Benchmark for TiAsTe (Immm)

Volume
- calculated, r²SCAN+rVV10: 20.04 Å³/atom
- calculated, r²SCAN+D4: 20.05 Å³/atom
- calculated, PBEsol: 19.52 Å³/atom
- calculated, PBE: 20.48 Å³/atom
- calculated, PET-OMAD-S (machine-learned potential): 19.68 Å³/atom
- calculated, r2SCAN: 20.29 Å³/atom
- calculated, rev-vdW-DF2: 20.19 Å³/atom
- calculated, revTPSS: 19.74 Å³/atom
- experiment: 20.00 Å³/atom (153 K, diffraction)